{"formula": "Sn0.933C0.067", "sg": "Fd-3m", "case": "chemically disordered alloy", "xc": "r2SCAN meta-GGA", "volume [Å³ per atom]": 32.3}
{"formula": "TiVGaC", "sg": "P63/mmc", "case": "chemically disordered alloy", "xc": "r2SCAN meta-GGA", "volume [Å³ per atom]": 12.6}
{"formula": "Hg0.939Pb0.061Te", "sg": "F-43m", "case": "chemically disordered alloy", "xc": "r²SCAN+rVV10", "remark": "The cell didn't keep the structure that is given, since its atoms moved up to 2.0 Å from their sites, so its values are those of a distorted form; The semilocal gap was 0.24 eV narrower at other k-points than at the end members' valleys, so the gap is too wide by about that", "volume [Å³ per atom]": 34.8}
{"formula": "Cu2ZnSi0.875Ge0.125S4", "sg": "Pmn21", "case": "chemically disordered alloy", "xc": "r2SCAN meta-GGA", "volume [Å³ per atom]": 18.0}
{"formula": "HgSTe (26.2% Te)", "sg": "P3221", "case": "chemically disordered alloy", "xc": "r²SCAN+rVV10", "volume [Å³ per atom]": 26.0}
{"formula": "Ca3Al2N4", "sg": "C2/c", "xc": "r2SCAN meta-GGA", "volume [Å³ per atom]": 13.2, "observed": "volume = 13.42 Å³/atom (293 K, diffraction)"}
{"formula": "Ti2Al0.75Ga0.25C", "sg": "P63/mmc", "case": "chemically disordered alloy", "xc": "r2SCAN meta-GGA", "volume [Å³ per atom]": 13.8}
{"formula": "La4Ge3S12", "sg": "R3c", "xc": "r2SCAN meta-GGA", "volume [Å³ per atom]": 23.8}
{"formula": "ZrNb2C2", "sg": "Immm", "xc": "r2SCAN meta-GGA", "volume [Å³ per atom]": 14.2}
{"formula": "InAlSb (48.9% In)", "sg": "F-43m", "case": "chemically disordered alloy", "xc": "r²SCAN+rVV10", "volume [Å³ per atom]": 31.7}
{"formula": "GdTi0.125Ga0.875O3", "sg": "Pnma", "case": "random alloy", "xc": "r²SCAN+U", "volume [Å³ per atom]": 11.3}
{"formula": "hexagonal Co3N", "xc": "r2SCAN meta-GGA", "volume [Å³ per atom]": 9.7}
{"formula": "Pu2NBr3", "sg": "C2/m", "xc": "r²SCAN+rVV10", "volume [Å³ per atom]": 26.0}
{"formula": "Ba3Lu4O9", "sg": "R3", "xc": "r2SCAN meta-GGA", "volume [Å³ per atom]": 16.1, "observed": "volume = 16.24 Å³/atom (diffraction)"}
{"formula": "Hf2N", "sg": "Pnnm", "xc": "r2SCAN meta-GGA", "volume [Å³ per atom]": 15.3}
{"formula": "LaTe0.733Bi0.267", "sg": "Fm-3m", "case": "chemically disordered alloy", "xc": "r²SCAN+rVV10", "volume [Å³ per atom]": 34.4}